First-principles data

PBE gives GeSi₃ (P2/m) a mean bond length at the Ge site for 4-fold coordination of 2.426 Å.
PBE gives WMoO₄ (P6̄m2) a calculated largest Eg near the Fermi energy of 0.392 eV and a calculated E_LUMO − E_HOMO of 0.392 eV.
PBEsol gives the neutral V_O defect (next to 3 Al and 1 Zn) in ZnCdGaAl₃O₈ (R3m) (28 atoms per supercell, pure elements as reference) an energy of formation of 6.0 eV.
r2SCAN gives the (1 0 0) surface plane of WTaO₄ (P4̄2₁m) (9.9 Å thick film) an E_vac − E_VBM of 5.0 eV.
rVV10 gives the In_Ge defect in GeSb₂Se₄ (R3m) (doped with 14.3% indium) a lattice constant a of 4.094 Å, a unit cell dimension c of 39.53 Å, a mean dopant–neighbour distance over the 3 closest atoms of 2.796 Å and an atomic volume change ΔΩ/Ω0 of 0.368 %.
r2SCAN predicts that Mg₄SnGeSi₂N₈ (P1) has a calculated E_gap of 3.3 eV.
PBE gives ZrTiSi4 (F222) a N(E) within ~0.2 eV of EF of 0.363 states/eV per atom.
PBE predicts that the P_C defect (next to 1 Nb and 5 Ta) in Ta₃NbC₄ (Cmmm) (site fraction 1/16) has a substitution energy of 1.8 eV.
PBE+D3 gives La₂Si₃N₄O₃ (P4̄2₁m) a calculated largest Eg near the Fermi energy of 2.893 eV and a calculated E_LUMO − E_HOMO of 2.893 eV.
PBEsol gives the (0 1 0) surface plane of SnSiO₄ (Pc) (16.0 Å thick film) an average nearest-neighbor distance ⟨dNN⟩ of 1.684 Å, a geometric slab thickness excluding atomic radii of 14.00 Å and a minimum interatomic distance of 1.608 Å.
rev-vdW-DF2 predicts that the (100) surface of NbP (I41md) (5.0 Å film) has a WF of 4.7 eV.
HSE06+D3(BJ) predicts that a free-standing 2D crystal of antimony(III) selenide (Pnma) (2-layer) has an E_vac − E_VBM of 5.3 eV. In the lab, Sb2Se3 (orthorhombic, Pbnm setting, Pnma) shows an ionisation energy of 5.13 eV ((100) face, XPS valence band edge and secondary electron cut-off).
PBE gives a (111) film of Au (about 12 Å thick, with Ag for the outermost Au) a WF of 4.6 eV.
PET-MAD-S 1.6 (machine-learned potential) predicts that zinc blende hafnium(IV) carbide has a bulk modulus B of 148 GPa. In the lab, HfC (Fm-3m) shows a bulk modulus of 242 GPa (room-temperature experiment of Brown et al. 1966).
PET-OMAD-S (machine-learned potential) predicts that PdSeS (P2₁/c) has an atomic volume of 20 A^3/atom.
PBE predicts that Sb₂BiBrI₂ (P2₁) has a lattice constant a of 4.446 Å, a b-axis lattice constant of 9.982 Å, a unit cell dimension c of 10.35 Å, a volumetric mass density of 5.685 g/cm3, an average nearest-neighbor distance ⟨dNN⟩ of 3.021 Å and a lattice parameter β (conventional cell) of 90.01 deg.